Computed values

monoclinic WMoO6 (Pm), 2D form, layer count 2 | PBEsol | calculated band-gap energy: 0.64 eV
monoclinic Sr4NiPd3Se8 (C2/m) | GW (G₀W₀@r2SCAN) | calculated band-gap energy: 0.55 eV
monoclinic Mg4ZnS4Te (Cm) | GW (G₀W₀@PBEsol) | calculated band-gap energy: 2.35 eV
orthorhombic Zn3TeSe2 (I2_12_12_1) | HSE12 | calculated band-gap energy: 1.81 eV
rhombohedral Au3In3Sn (R-3), (10-11) surface plane, d_slab = 13.1 Å | HSE06 | calculated band-gap energy: 0.00 eV
monoclinic Rb2CaZn2Se2S2 (Cm) | TASK | calculated band-gap energy: 3.69 eV
tetragonal Mg2AgAlSe4 (I-42m), (100) surface plane, d_slab = 8.9 Å | HSEsol | calculated band-gap energy: 2.01 eV
hexagonal Cd3SSeTe (P6_3mc) | r2SCAN | calculated band-gap energy: 0.51 eV
Pb2SeTe (Pmn21), (100) surface, 11.1 Å film | HSEsol (remark: doubtful: the cells may differ in a second way, such as a distortion that only some of them made, so their differences needn't come from the stated change) | calculated band-gap energy: 0.95 eV; vs measured: bulk PbSe0.5Te0.5 (alloy, Fm-3m): band gap = 0.3 eV (300 K, optical gap)
Co2P2O7 (P21/c), (010) surface, 4.8 Å film | HISS (remark: not the ground state) | calculated band-gap energy: 5.61 eV
MgCd2S3, (10-10) film, about 10 Å thick ({211} on the underlying cubic axes) | HSE06 | calculated band-gap energy: 1.44 eV
cubic MgNi2Sb (Fm-3m), (110) surface plane, d_slab = 8.6 Å | LDA | calculated band-gap energy: 0.00 eV
trigonal Ag7Cu2 (P-3m1), (10-11) surface plane, d_slab = 9.7 Å | HSE06 | calculated band-gap energy: 0.00 eV
TiMn2Ga3, (100)-oriented film, ~8 Å thick ({110} of the parent tetragonal lattice), outermost Ga replaced by Zn | r2SCAN (remark: doubtful) | calculated band-gap energy: 0.00 eV
monoclinic CaSn2Br6 (C2/m), 2D form, layer count 3 | HSE06 | calculated band-gap energy: 3.22 eV
Mg4NiRhCo2Sb4 (I222) | HSE06 | calculated band-gap energy: 0.00 eV
SnO2 (P6222) | revTPSS | calculated band-gap energy: 2.31 eV; vs measured: SnO2 (P42/mnm): band gap = 3.6 eV (bulk)
CrRh2 (P63/mmc) | HSE06 | calculated band-gap energy: 0.00 eV
rhombohedral NaZr2AsTe2 (R-3m), (11-20) surface plane, d_slab = 4.0 Å | HISS+SOC | calculated band-gap energy: 0.34 eV
monoclinic Be2Si2SbAs3 (C2) | GW (G₀W₀@r2SCAN) | calculated band-gap energy: 1.49 eV
monoclinic InGa3Te2Se2 (Cm), 2D form, 1L | HSE06+D3 | calculated band-gap energy: 1.55 eV
triclinic Li3AgHg2Si2Se8 (P1) | HSE06 | calculated band-gap energy: 1.85 eV
tetragonal Ta3WRu2 (P4/mmm) | HSE06 | calculated band-gap energy: 0.00 eV
Au6In3Sb2 (P21/c), (010) surface, 11.3 Å film | HSE06 | calculated band-gap energy: 0.00 eV